trigonal palladium ditelluride (PdTe2) (space group P-3m1), at 6 GPa | DFT-PBEsol (remark: without LO-TO splitting) | highest-frequency Γ mode without LO–TO splitting: 203 cm^-1
As2Sb2SeTe5 (space group Pm) | DFT-PBE | harmonic mean of the directional hole effective masses: 0.145 m₀
SiPb (space group I-4m2) | DFT-PBEsol | unit-cell parameter a: 5.503 Å | unit-cell parameter c: 3.095 Å | crystal density: 8.338 g/cm3 | average distance from each atom to its closest neighbor: 2.858 Å | smallest separation between any lead atom and another atom: 2.858 Å
WSe3 (space group P21/c) | DFT-PBEsol | mean radius of the first coordination shell around the selenium site: 2.457 Å
GaB3P4 (space group Amm2), Imm2 order | HSE06@PBE | calculated Eg: 0.94 eV
Al3Ga3WO12 (space group R3) | PET-MAD-S 1.6+D3(BJ) (machine-learned potential) (remark: without LO-TO splitting) | highest-frequency Γ mode without LO–TO splitting: 892 cm^-1
rhombohedral AuGaC2O6 (space group R-3) | PET-OMat-S (machine-learned potential) (remark: without LO-TO splitting) | highest-frequency Γ mode without LO–TO splitting: 1357 cm^-1
orthorhombic InBN2 (space group Amm2) | rVV10 | enthalpy of formation: 0.16 eV atom⁻¹
orthorhombic Hf4CN2 (space group Cmme), (001) in-plane biaxial strain of +1.6%, no out-of-plane cell relaxation | DFT-PBEsol | mean density of states in a window of roughly ±0.4 eV centred on EF: 0.468 states/eV per atom | E_strained − E_unstrained: 10.79 meV/atom | average in-plane normal stress (+ tensile, − compressive): 7.973 GPa
aluminum (Al), (001) biaxial strain, ε = +2% | DFT-r2SCAN | mean density of states in a window of roughly ±0.2 eV centred on EF: 0.362 states/eV per atom | average electron speed at the Fermi level: 15.54 10⁵ m/s | average in-plane normal stress (+ tensile, − compressive): 3.813 GPa
orthorhombic Al3N2P (space group Imm2) | mBJ | harmonic mean of the directional hole effective masses: 0.422 m₀
h-BN (space group P63/mmc), +0.75% biaxial strain in the (0001) plane | DFT (LDA) | V/N: 8.9 Å3/atom [experiment: unstrained BN (P63/mmc): volume 9.04 Å³/atom (diffraction)]
nickel (Ni) | DFT-PBEsol | elastic stiffness constant C12: 185.8 GPa | elastic stiffness constant C44: 153.0 GPa | max. atomic spin moment ms: 0.708 Bohr magnetons [experiment: C12 153 GPa (fcc, 300 K), C44 131.7 GPa (0 K), ordered moment 0.6 μB (fcc, for Ni, 0 K, neutron diffraction)]
Ga3AlO6 (space group Cm), -1.2% uniaxial strain along [010] | HSE06@PBE | calculated Eg: 4.25 eV [experiment: Al0.5Ga1.5O3 (alloy, monoclinic beta, C2/m): band gap 5.15 eV (film, XPS energy loss onset)]
zinc-blende BeSe (space group F-43m) | DFT-PBEsol | bulk modulus B: 79 GPa [experiment: bulk modulus 92 GPa (zincblende)]
orthorhombic WTiO4 (space group Pmmm), (100) biaxial strain, ε = +3% | SCAN | mean density of states in a window of roughly ±0.4 eV centred on EF: 0.400 states/eV per atom